| compound | space group | case | theory | remark | result | observed |
|---|---|---|---|---|---|---|
| Cs2CaMgAs2 | P-4m2 | - | WC | - | calculated bandgap energy 1.17 eV | - |
| In₂Se | P3̄m1, #164 | -1.5% biaxial strain in the (11-20) plane, other dimensions held | r2SCAN | - | frequency of the lowest Γ-point optical mode (negative values denote imaginary frequencies) 80.71 1/cm | - |
| SnSe₂ | Fd3̄m, #227 | - | PBEsol | - | V/N 26.4 A^3/atom | SnSe2 (P-3m1): volume 25.64 Å³/atom (diffraction) |
| Ca₃Ru₂Au | P4/mmm, #123 | - | LDA | doubtful | magnetic moment per atom 0.31 Bohr magnetons per atom | - |
| TaRuO4 | Cmmm | - | AM05 | - | magnetic moment per atom 0.00 Bohr magnetons per atom | - |
| BeMg₂ZnS₄ | P4̄2m, #111 | - | r2SCAN | - | harmonic average of the effective mass of holes over crystal directions 0.649 m_0; maximum zone-centre vibrational frequency of the computational cell 475.3 1/cm; alloy formation enthalpy from the P4̄3m parent compounds BeZn₃S₄ and BeMg₃S₄ 8.238 meV atom⁻¹ | - |
| ZrIn₃ | I4/mmm, #139 | +1.2% biaxial strain in the (001) plane | r2SCAN | - | lattice parameter a 4.306 Å; length of lattice vector c 9.814 Å; volumetric mass density 7.950 g/cm3; avg. NN distance r_NN 3.045 Å; shortest In–neighbor distance in the first coordination shell 3.045 Å; longest In–neighbour distance in the first coordination sphere 3.264 Å | unstrained ZrIn3 (I4/mmm): a = 4.248, c = 9.785 Å (powder X-ray diffraction) |
| In₂GaAlP₄ | Cm, #8 | -1.2% biaxial strain in the (100) plane | PBEsol | - | V/N 22.4 A^3/atom | - |
| LiPtGa | P6₃/mmc, #194 | on the lattice of ZrPtGa | PET-OMat-S (machine-learned potential) | without LO-TO splitting | maximum zone-center phonon frequency (no LO-TO splitting) 339 1/cm | - |
| SnTe₂ | R3̄m, #166 | - | rVV10 | doubtful: it relaxed to a cell whose proportions differ from the given one's by over 8%; without LO-TO splitting | maximum zone-center phonon frequency (no LO-TO splitting) 142 1/cm | - |
| ZnTl₂SiSe₄ | I4̄2m, #121 | - | r2SCAN | - | formation enthalpy -0.62 eV/atom | - |
| ZrGeO₄ | Cmmm, #65 | -0.8% biaxial strain in the (010) plane | AM05 | - | E(ε) − E(0) 3.079 meV atom⁻¹; mean biaxial stress (tension positive) -5.374 GPa | - |
| PbRuTeO₆ | P312, #149 | at 5 GPa | LAK | - | maximum local spin moment 1.536 μB | - |
| CdZnGeSe₄ | I4̄, #82 | +2.4% uniaxial strain along [100] | PBEsol | without LO-TO splitting | maximum zone-center phonon frequency (no LO-TO splitting) 274 1/cm | - |
| Al₃BNP₃ | Cm, #8 | - | optB88-vdW | - | harmonic average of the effective mass of holes over crystal directions 0.360 m_0 | - |
| GaCl2I | C2/m | at 4.5 GPa | HSE06+D3 | without LO-TO splitting | maximum zone-center phonon frequency (no LO-TO splitting) 431 1/cm | - |
| Ag₂AlAsS₄ | P1, #1 | - | LDA | doubtful: it includes the strain energy of another functional's geometry | formation enthalpy -0.44 eV/atom | - |
| W₆MoSn | Pm3̄, #200 | - | PET-MAD-S 1.6 (machine-learned potential) | - | formation enthalpy 0.30 eV/atom | - |
| Cd3Hg2S5 | R3m | -2% uniaxial strain along [0001] | r2SCAN | - | E(ε) − E(0) 2.030 meV atom⁻¹; longitudinal stress in uniaxial tension (+) or compression (−) -1.251 GPa | - |
| CsFeF6 | R-3m | on the lattice of FrFeF6 | PBEsol | - | maximum local spin moment 2.243 μB | - |
| InAl₂NAs₂ | Cm, #8 | at 4 GPa | LDA | - | V/N 18.0 A^3/atom | - |
| ScGa₂AlN₄ | P3m1, #156 | -4.5% biaxial strain in the (0001) plane | HSE06 | - | calculated minimum vertical band gap 3.877 eV | - |
| Ca₂Mg₄SSe₅ | P1̄, #2 | - | LDA | - | harmonic average of the effective mass of holes over crystal directions 0.397 m_0; alloy formation enthalpy from the C2/m parent compounds Mg₆SSe₅ and Ca₆SSe₅ 23.46 meV atom⁻¹ | - |
| Pt3SSe2Te3 | P3m1 | - | r2SCAN+D3(BJ) | - | frequency of the lowest Γ-point optical mode (negative values denote imaginary frequencies) 26.83 1/cm | - |
| LaSnSbS₆ | P312, #149 | - | PBEsol | - | V/N 24.9 A^3/atom | - |
| PtTe5 | P2/m | - | HSEsol | - | calculated bandgap energy 0.00 eV | - |
| Li₂TeBr₆ | P3̄1m, #162 | - | LDA | - | maximum zone-centre vibrational frequency of the computational cell 287.6 1/cm | - |
| Zn₂C | P6₃/mmc, #194 | - | PBEsol | - | formation enthalpy 0.96 eV/atom | - |
| BaW₂Se₆ | C2/m, #12 | - | HISS+SOC | without LO-TO splitting | maximum zone-center phonon frequency (no LO-TO splitting) 304 1/cm | - |
| CoNi₂In₂ | P3m1, #156 | - | r2SCAN+SOC | - | magnetic moment per atom 0.45 Bohr magnetons per atom | - |
| La₃CoSn | Pm3̄m, #221 | - | SevenNet-l3i5 (machine-learned potential) | - | bulk modulus B_0 47 GPa | - |
| Al₃As₂Bi | Imm2, #44 | - | PBEsol | - | V/N 25.5 A^3/atom | - |